## tetragonal MgInBiH in #129
DFT-r2SCAN results
V/N: 20.4 Å3/atom

## cubic FeTe₂ in #205
DFT-r2SCAN results
V/N: 24.7 Å3/atom
measured: FeTe2 (Pnnm): volume 21.44 Å³/atom (diffraction)